Computed values

Ga₂Al₃PAs₄ (space group I4̄m2), (100) surface plane, 6.0-Å-thick slab / PBEsol / surface energy per unit area 0.84 J m⁻²
antifluorite dimagnesium stannide (space group Fm3̄m), (111) surface plane, 15.6-Å-thick slab / SevenNet-l3i5 (machine-learned potential) / surface energy per unit area 0.36 J m⁻²
β-gallium monoselenide / MS2 / computed energy band gap 1.29 eV; vs experimental value: band gap 2.01 eV (295 K, photoluminescence peak)
Cu4Al3 (space group C2/m), (100) surface, 4.2 Å film / r2SCAN (remark: doubtful: it includes the strain energy of another functional's geometry) / surface energy per unit area 1.51 J m⁻²
spinel cadmium selenochromite, neutral antisite Cd on the Cr sublattice (CdCr), supercell size: 28 atoms, reference: pure elements / r2SCAN / energy of formation 1.78 eV
fluorite-type PtSn₂, (111) surface plane, 15.1-Å-thick slab / PBEsol / DOS within ~0.2 eV of E_F 0.464 states/eV per atom
AuCu₂Sn (space group Ama2), (100) surface plane, 4.4-Å-thick slab / PBE / vacuum work function 4.49 eV
TaNbN (space group P3m1), (112̄0) surface plane, 4.6-Å-thick slab / rev-vdW-DF2 / DOS within ~0.2 eV of E_F 0.775 states/eV per atom
GaAlN₂ (space group P3m1) / r2SCAN / V/N 10.9 Å^3/atom
MnRh2Ti (space group Fm-3m) / PBEsol / lattice parameter along the a axis 6.062 angstrom
Fe2Co, (010) film, about 8 Å thick ({110} on the underlying cubic axes), with Al for the outermost Fe / PBEsol / magnetization M 1.16 Bohr magnetons per atom
SnGeS₂Se₂ (space group Pm) / r²SCAN+D3(BJ) / V/N 22.9 Å^3/atom
wurtzite aluminium antimonide, (101̄0) surface plane, 3.8-Å-thick slab / PET-OMat-S (machine-learned potential) / surface energy per unit area 0.42 J m⁻²
AlBN2 (space group P3m1), (11-20) surface, 7.1 Å film / PBE0@PBE / computed minimum direct energy gap 4.048 eV
Y₄P₂Se₂S (space group P4̄2m) / PET-MAD-S 1.6 (machine-learned potential) / E_f -1.52 eV atom⁻¹
Si₃H, sheet, outermost H replaced by Br / PBEsol / mean NN distance 2.293 angstrom / separation of the outermost nuclei along the surface normal 11.50 angstrom / distance from a substituent to the closest unsubstituted atom of the slab 2.234 angstrom
CoAuSi₂ (space group Pmn2₁) / PBEsol / lattice parameter along the a axis 3.477 angstrom / length of lattice vector b 5.432 angstrom / lattice parameter c 5.852 angstrom
GeNiSi (space group F4̄3m), (110) surface plane, 4.0-Å-thick slab / PBE / DOS within ~0.2 eV of E_F 0.437 states/eV per atom
Pt₂Ag₂MgPb (space group Imm2) / PBEsol / DOS within ~0.4 eV of E_F 0.383 states/eV per atom
Al₃P₂As (space group Imm2), (100) surface plane, 3.9-Å-thick slab / LDA / mean NN distance 2.303 angstrom / separation of the film's two opposite outermost atomic planes 2.596 angstrom / minimum distance between any two atoms 2.280 angstrom
RuAl₂N₃ (space group Pmmn) / LDA / computed energy band gap 0.00 eV
NbMoB₄ (space group Pmmm), neutral B vacancy (VB) (site 1 of 2), 24 atoms/cell / PBEsol / DOS within ~0.4 eV of E_F 0.363 states/eV per atom
CaNi₂Ge₂ (space group I4/mmm), (100) surface plane, 4.0-Å-thick slab / PET-OMat-S (machine-learned potential) / surface energy per unit area 1.01 J m⁻²
TiMoNi₄ (space group C2/m), (110) surface plane, 10.1-Å-thick slab / PBEsol / surface energy per unit area 2.91 J m⁻²
Hf₂ZrTiO₈ (space group P2) / PBE / mean bond length at the Hf site for 6-fold coordination 2.085 angstrom
Ru₂Cl₃Br₃ (space group Amm2), Fe incorporated on the Ru sublattice (FeRu), 1 in every 8 substituted / rVV10 (remark: doubtful) / DOS within ~0.4 eV of E_F 0.683 states/eV per atom / DOS spin polarization near E_F 5.36 %
ZrSnSe₄ (space group C2/m), sheet, thickness 1 layer / PBE+D3(BJ) / mean NN distance 2.703 angstrom / separation of the outermost nuclei along the surface normal 3.230 angstrom / lattice parameter along the a axis 3.728 angstrom / length of lattice vector b 6.716 angstrom
NbSiC2 (space group P3m1), Zr substituting for Nb (site 1 of 2), 1 in 8 / PET-OMat-S (machine-learned potential) / substitution energy -0.56 eV
YTiAl₂O₆ (space group R3), Pb incorporated on the Al sublattice (PbAl) (site 1 of 2), doped with 25% lead / TASK (remark: doubtful: the cells may differ in a second way, such as a distortion that only some of them made, so their differences needn't come from the stated change) / maximum local spin moment 0.166 μ_B
Al₃GaN₄ (space group Pm3̄m), Mg incorporated on the Ga sublattice (MgGa), 1 in every 4 substituted / PBE / computed maximum gap around the Fermi energy 3.371 eV / computed energy gap between occupied and unoccupied states 0.000 eV; vs experimental value: Al3GaN4 (alloy, P63mc): band gap 5.2 eV (film, doped, 295 K, photoluminescence)
boron nitride, Al incorporated on the B sublattice (AlB) in a sheet, 1 in every 16 substituted / PBE (remark: doubtful) / E_vac − E_CBM 2.03 eV
rock-salt titanium(III) nitride, (110) surface plane, 8.9-Å-thick slab / WC / DOS within ~0.2 eV of E_F 0.386 states/eV per atom